Formula & Space group & experimental value & Method & Result \\
\hline
FeCoB2 & P21/m & - & r²SCAN & average volume per atom 7.8 Å3/atom \\
Cu5O2(PO4)2 & P-1 & volume 11.35 Å³/atom (diffraction) & r2SCAN+U+rVV10 & average volume per atom 10.8 Å3/atom \\
Co3GaGe2 & P6/mmm & - & r²SCAN & density 7.90 g/cm³; decomposition energy (negative if stable) 10 meV atom⁻¹; cohesion energy 4.25 eV atom⁻¹; density of states at the Fermi level 0.34 per eV per atom \\
SrMgO2 & Pnma & - & HSE06 & computed minimum direct energy gap 5.25 eV; computed E_gap with SO coupling 5.24 eV \\
Fe2CoAl4 & I4/mmm & - & r²SCAN & shear modulus G 122 GPa; elastic modulus 279 GPa \\
TiTa2C2 & C2/c & - & r2SCAN+DMFT at 600 K with a fixed double counting & magnetic-ion PDOS normalized to the total DOS at the poorer DMFT gap edge (0 when the gap is absent or determined by a wide band) 0.00 % \\
CaLaNiMoO6 & Pc & - & r2SCAN+U & maximum magnetic moment on an individual atom 1.69 μB; μ_0M_s 0.00 T; energy of the lowest non-ferromagnetic order relative to the ferromagnetic state -4 meV per magnetic atom \\
Sc2HfN3 & P-3m1 & - & r²SCAN & shear modulus G 180.9 GPa; elastic modulus 431 GPa \\